rutile TiO₂, biaxially strained by -1.5% in the (001) plane
functional: Buckingham (force field)
strain energy: 6.683 meV atom⁻¹
half-trace of the in-plane stress tensor (compression negative): -7.202 GPa

monoclinic Hg₄Zn₄S₅Se₃ (space group Cm)
functional: WC
ΔEf: -0.56 eV atom⁻¹

tetragonal HfPbSi₂O₈ (space group I4̄m2)
functional: GGA-PBEsol
mass per unit volume: 7.043 g/cm^3
mean nearest-neighbour distance: 1.726 Å
a-axis lattice constant: 6.656 Å
length of lattice vector c: 6.065 Å
⟨d⟩ from the Pb site to its 8 NNs: 2.260 Å

monoclinic In₂GaPAs₂ (space group Cm)
functional: r²SCAN+D4
average volume per atom: 25.3 Å³/atom

rhombohedral ScNbPS₂ (space group R3m)
functional: PBE+D3(BJ)
average volume per atom: 18.6 Å³/atom

rhombohedral Ni₃TeO₆ (space group R3), biaxially strained by -3% in the (0001) plane
functional: r²SCAN
strain along the (0001) plane normal: 2.835 %

monoclinic Zn₄S₃Te (space group Cm)
functional: PBE+D3(BJ)
remark: doubtful
directional harmonic mean hole mass ⟨1/mh*⟩⁻¹: 0.331 m₀

delta′-NbN (space group P6₃/mmc)
functional: GGA-PBE
compression modulus: 306 GPa
experiment: NbN (hexagonal epsilon-NbN, P63/mmc): bulk modulus 360 GPa (powder, synchrotron XRD in diamond-anvil cell)

trigonal TaMoSe₄ (space group P3̄m1)
functional: LDA
remark: doubtful: it includes the strain energy of another functional's geometry
ΔEf: -0.76 eV atom⁻¹

cubic RuSi₂ (space group Fm3̄m)
functional: SevenNet-0 (machine-learned potential)
remark: without LO-TO splitting
highest optical phonon frequency at Γ: 255 cm-1

rhombohedral ZnSnO₃ (space group R3m), biaxially strained by +1.2% in the (0001) plane
functional: r²SCAN+rVV10
strain energy: 2.284 meV atom⁻¹
half-trace of the in-plane stress tensor (compression negative): 2.759 GPa

cubic LuIn₃ (space group Pm3̄m), biaxially strained by -1.2% in the (001) plane
functional: PBE+D3
average volume per atom: 23.5 Å³/atom
experiment: unstrained LuIn3 (Pm-3m): volume 23.59 Å³/atom (diffraction)

monoclinic Sb₄S₃Te₃ (space group C2/m), under biaxial strain of +2% in the (001) plane, other dimensions fixed
functional: r²SCAN+D3(BJ)
strain energy: 4.917 meV atom⁻¹
half-trace of the in-plane stress tensor (compression negative): 1.270 GPa

NbWS4, sheet
functional: GGA-PBEsol
frequency of the lowest Γ-point optical mode (negative values denote imaginary frequencies): 133.5 cm-1

TaNb2C3 (space group Immm)
functional: GGA-PBE
mass per unit volume: 9.916 g/cm^3
mean nearest-neighbour distance: 2.233 Å
a-axis lattice constant: 3.166 Å
b-axis lattice constant: 4.482 Å
length of lattice vector c: 9.508 Å
⟨d⟩ from the C site to its 6 NNs: 2.240 Å

monoclinic Na₂ZnSiO₄ (space group Pc), biaxially strained by +1.2% in the (001) plane
functional: HSE06@PBE
theoretical E_gap: 5.09 eV